Simulation summary

With DFT-r2SCAN, we obtain for L12-ordered Au3Cu an a of 4.013 Å, a crystallographic density D_x of 16.81 g/cc, a mean nearest-neighbor separation of 2.838 Å, a shortest Cu nearest-neighbour distance of 2.838 Å and a longest Cu bond length in the first coordination shell of 2.838 Å. As measured, it has a = 3.98 Å (diffraction). Calculations on SnGe3 (P-4m2) with mBEEF yield a formation energy from the elements of 0.06 eV atom⁻¹. Calculations on Sn4SSeTe2 (C2/m) with PET-OMat-S (machine-learned potential) yield a formation energy from the elements of -0.35 eV atom⁻¹. Calculations on YAlCl6 (C2) (+1% (001) biaxial strain) with PET-OMat-S+D3(BJ) (machine-learned potential) yield an energy relative to the unstrained structure of 1.006 meV per atom and an average in-plane stress (σ_xx + σ_yy)/2 (tensile > 0) of 0.603 GPa. With DFT-PBEsol, we obtain for K3GaF6 (I4/m) a volume of 16.1 A^3/atom. When K3GaF6 (Fm-3m) is measured, the volume is 16.26 Å³/atom (diffraction). Calculations on Mg2ZrTiO6 (R3) (+3% (11-20) biaxial strain) with DFT-r2SCAN yield a volume of 11.2 A^3/atom. With DFT-PBEsol, we obtain for La2Ru3CoAl4 (P-4m2) (in the La2Ru3CoGa4 lattice) a density of states N(E) averaged over approximately E_F ± 0.2 eV of 0.490 states/eV per atom. Calculations on CZTS (Cu2ZnSnS4) (I-4) (+0.8% (110) biaxial strain) with DFT-r2SCAN yield a volume of 20.0 A^3/atom. Experimentally, unstrained Cu2ZnSnS4 (I-4) has a volume of 20.02 Å³/atom (293 K, diffraction).